Computed values

formula & symmetry & system & theory & volume per atom [Å3/atom] & expt. \\
\hline
As1 Au1 Ba2 & #166 & - & GGA-PBEsol & 35.8 & - \\
PbSn2ZnSe4 & Cm & - & DFT-LDA & 25.9 & - \\
La2GeMoO8 & I-4 & - & MACE-MPA-0 (machine-learned potential) & 14.0 & - \\
Cl6 N1 S2 Sb1 & #71 & external pressure of 1.5 GPa & rVV10 & 23.7 & Cl6 N1 S2 Sb1 (Immm) at ambient pressure: volume 26.22 Å³/atom (diffraction) \\
B1 C2 Ga1 K2 & #12 & - & GGA-PBEsol & 14.4 & - \\
MAX-phase Zr₂GaC & - & - & MS0 & 16.9 & - \\
MgZnSn2O6 & Imm2 & - & GGA-PBEsol & 16.7 & - \\
BaScAu2 & P4/mmm & - & PET-OMat-S (machine-learned potential) & 25.3 & - \\
Br6 Ge1 K2 Pb1 & #146 & external pressure of 3 GPa & GGA-PBEsol & 30.3 & - \\
SrZnOTe & Cmc21 & - & r²SCAN & 23.7 & - \\
Mo3 S5 Te1 & #8 & - & HSE06+D3(BJ) & 17.7 & - \\
Ba2Ir2Zn & R-3m & - & HSEsol & 32.9 & - \\